Calculations on CePt2 (space group Fd-3m) with r2SCAN, corrected for spin-orbit coupling yield a formation energy of -1.1 eV per atom.
Calculations on NiGd (space group Cmcm) with PBE+D3 (remark: in its own antiferromagnetic order) yield a magnetic moment per atom of 0.0 μB per atom. In experiments on it, the saturation moment per atom is 3.6 μB (orthorhombic CrB type, earlier magnetization measurement).
With DFT (PBE), we obtain for beryl (Be3Al2Si6O18) a unit-cell edge length a of 9.305 Å and a cell parameter along the c axis of 9.278 Å. Measurements on it find a = 9.21, c = 9.2 Å (beryl).
With HISS, we obtain for Ta2K3AsSe11 (space group Cc) (lattice parameters and atomic positions from r2SCAN+rVV10) a calculated smallest direct gap of 2.32 eV.